Calculated properties

rhombohedral MgZn$_{4}$O$_{5}$ [#160], substitutional nitrogen impurity at the oxygen site (site 4 of 5), 20% N substitution / DFT-PBEsol / net spin moment of the cell: 0.951 μB / largest spin moment on one atom: 0.596 μB
nickeline (NiAs) [P63/mmc], (10-10) surface, 6.2 Å film / DFT-PBEsol / density of states within about 0.2 eV of the Fermi level: 0.818 states/eV per atom
rhombohedral GaAlPSb [#160] / DFT-PBEsol / bulk modulus: 66 GPa
rhombohedral BeGeAs$_{2}$(11$\bar{2}$0) surface [#160], film thickness 7.7 Å / DFT-PBE / ionization energy: 4.99 eV
1T-SnSe2 [P-3m1], sheet, 1 layer / HSE06@PBE / ionization energy: 6.41 eV
Cu3Au-type MnNi$_{3}$(111) surface, film thickness 6.2 Å / RPBE (remark: doubtful: it includes the strain energy of another functional's geometry) / surface energy: 1.80 J/m²
Sn$_{2}$Ge$_{2}$P$_{2}$IBr, 2D form / MACE-MPA-0 (machine-learned potential) (remark: doubtful: it relaxed to a cell whose proportions differ from the given one's by over 8%) / mean in-plane Young's modulus of the sheet: 27.98 N/m / energy of mixing from SnGePI and SnGePBr as such sheets: 0.836 meV/atom
HfO$_{2}$, (001) slab, with a thickness of about 10 Å / DFT (LDA) / electron affinity: 4.08 eV
trigonal AlIn$_{5}$N$_{6}$ [#157] / RPBE (remark: doubtful: it includes the strain energy of another functional's geometry) / energy of mixing from AlN and InN in the P63mc structure: 23.47 meV/atom
wurtzite CuCl [P63mc] / DFT-PBE / volume: 20.0 Å³ per atom; vs experiment: volume = 21.25 Å³/atom (diffraction)
rhombohedral HfTiH$_{4}$ [#166] / WC / density of states within about 0.4 eV of the Fermi level: 0.389 states/eV per atom
rhombohedral K$_{2}$Al$_{2}$ZrO$_{6}$ [#166] / MACE-MPA-0 (machine-learned potential) (remark: doubtful: the cell is unstable against strain in DFT) / elastic constant C11: 181.9 GPa / elastic constant C12: 71.44 GPa / elastic constant C13: 15.28 GPa / elastic constant C33: 62.42 GPa / elastic constant C44: -14.92 GPa